First-principles data

According to r2SCAN, the (010) surface of TaNbC2 in R-3m (9.4 Å film) has a density of electronic states g(E) within roughly 0.2 eV on either side of the Fermi level of 0.335 states/eV per atom.
According to PBE, GaYO3 in R-3c has a volume of 11.4 Å^3/atom.
At the r2SCAN level, a (010)-oriented NbHfO4 surface in Pmmn (7.2 Å film) shows a γ_surf of 0.97 J m-2.
According to PET-MAD-S 1.6 (machine-learned potential), a (110)-oriented Au4Ti surface in I4/m (9.1 Å film) has a γ_surf of 1.26 J m-2.
At the WC level, a (11-20)-oriented CaKCO3F surface in P-6m2 (12.9 Å film) shows a calculated lowest direct bandgap of 4.325 eV.
According to PBE, a (110)-oriented ordered Sn0.5Si0.5O2 surface in I41/amd (4.6 Å film) has a γ_surf of 0.94 J m-2.
At the PBE level, a (110)-oriented PtCu surface in P4/mmm (9.8 Å film) shows a workfunction of 5.23 eV.
At the rev-vdW-DF2 level, a neutral C interstitial in TiSiC2 in R3m (28-atom cell) shows a calculated ε(lowest unoccupied) − ε(highest occupied) of 0.044 eV.
According to LDA, the (010) surface of CoNiSi2 in Pmn21 (10.4 Å film) has a workfunction of 4.97 eV.
According to LDA (VWN), a (001)-oriented rock salt rubidium bromide surface in Fm-3m (13.6 Å film) (remark: doubtful: it includes the strain energy of another functional's geometry) has a γ_surf of 0.15 J m-2.
According to revPBE+D3(BJ), a neutral Si vacancy (site 7 of 9) in Si9Ge3N16 in P1 (28-atom cell) (remark: doubtful: the moment doesn't fit the electron count, so bands are partly filled on this k-mesh) has a total spin magnetic moment of the cell of 3.609 Bohr magnetons and a highest spin moment of any atom of 0.593 Bohr magnetons.
According to PBEsol, ordered Hf0.5Ti0.5O2 in P2/c has an a of 5.462 Å, a unit cell dimension b of 5.475 Å, a lattice parameter c of 5.738 Å and an interaxial angle β in the conventional cell of 118.1 °.
According to PBEsol, a (110)-oriented B2 MnNi surface (8.1 Å film) has a magnetic moment of 2.15 μB per atom.
According to PBEsol+D3, ZnSnSe2 in R3m (remark: doubtful: the gap is so narrow that the bands may be inverted) has a harmonic average of the effective mass of holes over crystal directions of 0.172 m_0.
At the PBE level, Tl_Cd in CdLu2S4 in I41/amd (1 in 4) shows an a of 7.912 Å, a lattice parameter c of 11.15 Å, an average distance from the dopant site to its 4 nearest neighbors of 2.709 Å and a lattice volume change on a per-atom basis of 1.713 %.
At the PBEsol level, a (100)-oriented ordered W0.25Mo0.75C surface in Imm2 (5.8 Å film) shows an average nearest-neighbour interatomic distance of 2.079 Å, a slab thickness between the outermost nuclei of 4.144 Å and a minimum nearest-neighbour distance of 2.020 Å.
At the r2SCAN level, the (0001) surface of hexagonal Gd2O3 in P-3m1 (11.7 Å film) shows an ionisation energy of 6.14 eV.
According to PBEsol, As5SbSe2Te7 in P3m1 has an a of 4.015 Å and a lattice parameter c of 28.62 Å.
According to PBEsol, InGaTe2 in I222 has a mean bond length at the Ga site for 4-fold coordination of 3.012 Å.
According to optB88-vdW, ScLa3 in Imm2 (remark: doubtful: it includes the strain energy of another functional's geometry) has an E_form of 0.11 eV atom⁻¹.
At the PBEsol level, Ag2As2S3Te3 in Cm shows a volume of 24.5 Å^3/atom.
According to PBE, Be2CaAs2 in C2/m (remark: doubtful) has a static ε_r of 16.2.
According to PBEsol, N_O (3-fold site) in sanmartinite (zinc tungsten oxide) (6.25% N) has a total spin magnetic moment of the cell of 1 Bohr magnetons and a highest spin moment of any atom of 0.540 Bohr magnetons.
According to PBE, a (100)-oriented ordered Zr0.5Ti0.5O2 surface in C2/m (15.4 Å film) has a calculated lowest direct bandgap of 2.059 eV. Experiment gives bulk Zr0.5Ti0.5O2 (alloy, Pbcn) a band gap of 3.65 eV (diffuse reflectance at room temperature).
According to PBE, a (11-20)-oriented ordered Mg0.5Zn0.5O surface in P3m1 (9.9 Å film) has a conduction band minimum below the vacuum level of 3.73 eV.
At the vdW-DF2 level, a sheet of B2CTe in P3m1 (3 layers) (remark: doubtful) shows a workfunction of 2.74 eV.
According to r²SCAN+rVV10, MnPS3 (manganese thiophosphate) in C2/m (remark: not the ground state) has a volume of 20.6 Å^3/atom.
According to PBE, Pt2B in P63/mmc has a volume of 13.0 Å^3/atom.
According to vdW-DF-cx, BPC2 in P2221 has a conduction-band effective mass of 0.39 m_0.
At the PBEsol+D3(BJ)-ATM level, Ga2In2SbP3 in Cmm2 shows an E_form of -0.14 eV atom⁻¹.
According to PBE+D3, a (100)-oriented AlNO4 surface in I-4 (6.9 Å film) has an ionisation energy of 6.90 eV.
According to LDA, a (110)-oriented tetragonal lanthanum carbide surface in I4/mmm (14.0 Å film) has a density of electronic states g(E) within roughly 0.2 eV on either side of the Fermi level of 0.281 states/eV per atom.